Computed values

Crystal & Symmetry & observed & Functional & Result \\
\hline
Cl4InTl3 & R-3m & - & r²SCAN+rVV10 & lowest optic-mode frequency ω_opt,min 32 cm⁻¹; ω_max(Γ) with LO–TO splitting 169 cm⁻¹ \\
Cl2F2Hf & P2/c & - & r²SCAN+rVV10 & lowest optic-mode frequency ω_opt,min 22 cm⁻¹; ω_max(Γ) with LO–TO splitting 546 cm⁻¹; total width Δω of the hyperbolic spectral ranges 203 cm⁻¹; lowest IR-active phonon frequency 85 cm⁻¹ \\
PrBr3 & P63/m & - & r²SCAN+rVV10 & lowest optic-mode frequency ω_opt,min 78 cm⁻¹; lowest IR-active phonon frequency 119 cm⁻¹; Reststrahlen band width (Re ε < 0) within 30–330 cm⁻¹ 42 cm⁻¹ \\
Sr3Ru(CN)4 & P1 & - & r²SCAN+rVV10 & lowest optic-mode frequency ω_opt,min 68 cm⁻¹; ω_max(Γ) with LO–TO splitting 1960 cm⁻¹; total width Δω of the hyperbolic spectral ranges 369 cm⁻¹; lowest IR-active phonon frequency 68 cm⁻¹ \\
LiN3 & P6/mmm & LiN3 (C2/m): highest zone-centre phonon 2092 cm⁻¹ (infrared-active asymmetric azide stretch) & r²SCAN & lowest optic-mode frequency ω_opt,min 23 cm⁻¹; maximum phonon frequency ω_max at the Gamma point (no NAC) 2159 cm⁻¹; RMS phonon frequency 758 cm⁻¹ \\
CaCl4Cs2 & I4/mmm & - & r²SCAN+rVV10 & lowest optic-mode frequency ω_opt,min 41 cm⁻¹; frequency of the highest phonon mode 331 cm⁻¹ \\
Cl2HfK4Te3 & P2_1/m & - & r²SCAN+rVV10 & lowest optic-mode frequency ω_opt,min 37 cm⁻¹; ω_max(Γ) with LO–TO splitting 207 cm⁻¹ \\
INZr & R-3m & - & r²SCAN+rVV10 & lowest optic-mode frequency ω_opt,min 65 cm⁻¹; ω_max(Γ) with LO–TO splitting 666 cm⁻¹ \\
Pd3Se4Tl2 & Fmmm & - & r²SCAN+rVV10 & lowest optic-mode frequency ω_opt,min 14 cm⁻¹; ω_max(Γ) with LO–TO splitting 251 cm⁻¹ \\
Cl2I3Sc & C2/c & - & r²SCAN+rVV10 & lowest optic-mode frequency ω_opt,min 32 cm⁻¹; ω_max(Γ) with LO–TO splitting 348 cm⁻¹ \\
WO2Br2 & Cc & - & r²SCAN+rVV10 & lowest optic-mode frequency ω_opt,min 50 cm⁻¹; ω_max(Γ) with LO–TO splitting 962 cm⁻¹ \\
NNa2NbO5W & Pc & - & r²SCAN+rVV10 & lowest optic-mode frequency ω_opt,min 72 cm⁻¹; ω_max(Γ) with LO–TO splitting 1102 cm⁻¹; total width Δω of the hyperbolic spectral ranges 609 cm⁻¹; lowest IR-active phonon frequency 72 cm⁻¹ \\